Computed values

We ran rSCAN on Zr substituting for Hf in HfVSi (space group P4/nmm) (25% Zr) and found that its density of states within about 0.4 eV of the Fermi energy is 0.458 states/eV per atom.
We ran DFT (r2SCAN) on strontium substituting for lanthanum in lanthanum hexaboride (space group No. 221) (1 in every 8 substituted) and found that its unit-cell edge length a is 4.156 Å, its average distance from the impurity site to the 24 nearest atoms is 3.056 Å and its relative change in volume per atom is 0.265 %.
When BiGaInI (space group No. 186) is calculated with DFT-PBE, the unit-cell edge length a is 5.166 Å, the unit-cell parameter c is 13.04 Å, the ρ is 5.736 g/cm3, the average nearest-neighbour interatomic distance is 2.877 Å and the smallest interatomic separation is 2.828 Å.
We ran DFT (r2SCAN) on a neutral germanium-site vacancy (site 2 of 2) in ZnMgGe$_4$O$_{10}$ (space group No. 38) (cell size N$_{atoms}$ = 48) and found that its mean radial shift ⟨Δr⟩ of the defect's first neighbours (negative if inward) is 0.276 Å and its maximum displacement of a host atom from its unrelaxed position is 1.075 Å.
When K$_2$Rb$_2$OBr$_2$ (space group No. 44) is calculated with r²SCANh, the calculated largest gap near E$_F$ is 1.726 eV and the calculated highest occupied to lowest unoccupied eigenvalue gap is 1.726 eV.
We ran DFT-PBEsol on As substituting for Te (6-fold site) in Sn2GeSeTe2 (space group P3m1) (1 in 8) and found that its substitution energy E$_{sub}$ is 0.48 eV.
We ran DFT-PBEsol on the (001) surface plane of Ag$_5$Li$_2$ (space group No. 12) (8.6 Å thick film) (remark: doubtful: it includes the strain energy of another functional's geometry) and found that its surface formation energy is 0.75 J/m².
We ran DFT-PBE on InAlSTe (space group C2) and found that its mean bond length at the Al site for 2-fold coordination is 2.449 Å.
When SnGe2Si3N8 (space group Pm) is calculated with DFT-PBEsol, the Voigt–Reuss–Hill shear modulus is 79.61 GPa and the modulus of elasticity (Hill average) is 204.2 GPa.
We ran rigid-ion Morse (force field) on alpha-lithium aluminate (space group No. 166) and found that its atomic volume is 7.9 Å³/atom. In the lab, LiAlO2 (P41212) shows a volume of 10.52 Å³/atom (diffraction).
When Cs2CrS2 (space group Ibam) is calculated with DFT-PBEsol, the unit-cell edge length a is 7.083 Å, the length of lattice vector b is 13.82 Å and the unit-cell parameter c is 6.379 Å.
When a 2D sheet of 2H-tin disulfide (number of layers: 1) is calculated with DFT (LDA), the E$_{vac}$ − E$_{CBM}$ is 5.53 eV. Experimentally, SnS2 (P-3m1) has an electron affinity of 4.2 eV.
We ran DFT-PBE on the (11-20) surface of Ga3PAs2 (space group P3m1) (3.9 Å film) and found that its E$_{vac}$ − E$_{CBM}$ is 3.47 eV.
We ran PET-OMat-S (machine-learned potential) on Al$_3$In$_2$P$_2$As$_3$ (space group No. 160) and found that its Voigt–Reuss–Hill shear modulus is 34.53 GPa, its modulus of elasticity (Hill average) is 87.64 GPa, its C11 is 114.3 GPa, its C12 is 39.98 GPa, its C13 is 33.41 GPa and its C33 is 126.9 GPa.
When the (010) surface plane of NbTaC$_2$ (space group No. 12) (6.3 Å thick film) is calculated with DFT (r2SCAN), the average nearest-neighbour interatomic distance is 2.110 Å, the slab thickness between the outermost nuclei is 4.706 Å and the smallest interatomic separation is 2.062 Å.
We ran PBE+D3(BJ) on a neutral iodine-site vacancy in HfAsI (space group No. 156) (-1% biaxial epitaxial strain on (0001) (ordered-phase indexing), 27-atom simulation cell) (remark: doubtful) and found that its net spin magnetization integrated over the cell is 0.497 μ_B and its maximum local spin moment is 0.051 μ_B.